Calculated properties

1. trigonal HfZr2O6 (space group P-3m1): HSE06 computed minimum vertical band gap 5.330 eV
2. MgTe (space group F-43m): HSE06 computed energy band gap 3.25 eV [measured: band gap = 3.4 eV (zincblende, direct, low temperature)]
3. tetragonal HoSb2O4Cl (space group P4/mmm): TASK total magnetic moment per atom 0.50 μ_B/atom
4. tetragonal LaYO2Te (space group I4mm): PBEsol computed energy band gap 1.61 eV
5. monoclinic As2Se3 (space group C2/m): HSE06+D3 computed energy band gap 1.04 eV [measured: As2Se3 (amorphous): optical gap = 1.7 eV (optical absorption edge)]
6. La4Ag5Au (space group Amm2): PET-MAD-S 1.6 (machine-learned potential) polycrystalline shear modulus in the Voigt-Reuss-Hill approximation 15.94 GPa, E_VRH 43.56 GPa, ν (Hill average) 0.367, vL (polycrystal) 3.031 km/s, speed of sound (shear waves, polycrystal) 1.391 km/s, Debye temperature from elastic constants 157.4 K
7. Ta6V2Pt (space group Immm): PET-OMAD-S (machine-learned potential) polycrystalline shear modulus in the Voigt-Reuss-Hill approximation 56.38 GPa, E_VRH 154.4 GPa, ν (Hill average) 0.369, vL (polycrystal) 4.175 km/s, speed of sound (shear waves, polycrystal) 1.902 km/s, Debye temperature from elastic constants 251.4 K
8. tetragonal Y2Zn2Pb (space group P4/mbm): HSE06 V/N 23.5 Å³ per atom
9. cubic TiMo4Cu (space group F-43m): MACE-MPA-0 (machine-learned potential) V/N 16.0 Å³ per atom
10. orthorhombic In2AsP (space group Imm2): r2SCAN D_calc 6.356 g/cm3, average nearest-neighbor distance 2.759 Å, lattice parameter along the a axis 5.601 Å, lattice constant b 5.602 Å, lattice parameter c 22.35 Å
11. Hf3S5Te (space group P31m): HSE06+D3(BJ) computed energy band gap 1.49 eV
12. orthorhombic Cr3Ni5 (space group Cmmm): LDA (remark: doubtful) E_f 0.03 eV per atom
13. B3 BeS, biaxial ε∥ = +0.75%, (111) plane: DD-RSH-CAM computed energy band gap 4.56 eV [measured: unstrained BeS (F-43m): band gap = 5.5 eV]
14. tetragonal ScHfSb (space group P4/nmm): PET-OMAD-S (machine-learned potential) polycrystalline shear modulus in the Voigt-Reuss-Hill approximation 29.22 GPa, E_VRH 78.99 GPa, C11 103.9 GPa, C12 89.72 GPa, C13 62.35 GPa, C33 165.6 GPa
15. tetragonal Pd5AgP (space group P4/mmm): LDA density of electronic states g(E) within roughly 0.2 eV on either side of the Fermi level 0.469 states/eV per atom
16. hexagonal InBi (space group P-6m2), +1% uniaxial strain parallel to [0001]: r2SCAN lattice parameter along the a axis 3.394 Å, D_calc 8.983 g/cm3, average nearest-neighbor distance 3.394 Å, shortest In–X distance (X in the first shell) 3.394 Å, mean lateral strain ε_lat -0.066 %
17. monoclinic C10H10Fe (space group P21/c), P = 4 GPa: rVV10 (remark: without LO-TO splitting) ω_max(Γ) 3219 cm^-1 [measured: C10H10Fe (P21/c) at ambient pressure: highest zone-centre phonon = 3105 cm⁻¹ (powder, 295 K, FTIR in KBr pellet)]
18. Mo, -2.4% uniaxial strain parallel to [001]: PET-MAD-S 1.6 (machine-learned potential) strain-induced change in total energy 7.573 meV/atom, tension-positive uniaxial stress -6.488 GPa
19. monoclinic CdI3 (space group C2), biaxial ε∥ = +2.4%, (100) plane: HSE06 strong-absorption onset (α = 10 μm⁻¹) 3.131 eV, reflectance (589 nm) 15.12 %, refractive index at a wavelength of 589 nm 2.272, optical constant k at λ = 589 nm 0.000, refractive index at a wavelength of 193 nm 1.868, optical constant k at λ = 193 nm 0.563
20. Au2AgCu2Zn2 (space group C2/m): PET-OMat-S (machine-learned potential) incompressibility 113 GPa
21. orthorhombic CsAuHgS2 (space group Cmme): HSE06 computed minimum vertical band gap 2.736 eV
22. cubic RbBaHgBi (space group F-43m): PET-MAD-S 1.6 (machine-learned potential) E_f -0.73 eV per atom
23. tetragonal Hf3ZrO8 (space group I-42m), biaxial ε∥ = -2%, (001) plane: r2SCAN me* 1.09 m_e
24. tetragonal HfVAg (space group P4/nmm): PBEsol (remark: without LO-TO splitting) ω_max(Γ) 285 cm^-1
25. rhombohedral SrTaSb2 (space group R-3m): r2SCAN density of electronic states g(E) within roughly 0.2 eV on either side of the Fermi level 0.650 states/eV per atom, avg. Fermi velocity vF 3.512 10⁵ m/s
26. K2NiF4-type Sr2TiO4, biaxial ε∥ = +1.5%, (001) plane: vdW-DF-cx reciprocal of the direction-averaged inverse hole effective mass 1.488 m_e, strain-induced change in total energy 4.974 meV/atom, average in-plane normal stress (+ tensile, − compressive) 3.884 GPa
27. orthorhombic CaCe3Se4 (space group Cmmm): HSE06 V/N 26.9 Å³ per atom
28. cubic Ru (space group Fm-3m), biaxial ε∥ = -1%, (111) plane: GFN1-xTB (tight binding) strain-induced change in total energy 4.190 meV/atom, average in-plane normal stress (+ tensile, − compressive) -5.627 GPa
29. BeFeSi (space group I4mm): SevenNet-l3i5+D3(BJ) (machine-learned potential) V/N 9.4 Å³ per atom
30. NaAlTe2 (space group P-3m1): HSE06 V/N 26.8 Å³ per atom
31. orthorhombic Li2MgCl4 (space group Cmmm): HSE06 V/N 19.7 Å³ per atom
32. orthorhombic NaIn2Br3 (space group Immm): HISS+SOC computed energy band gap 2.41 eV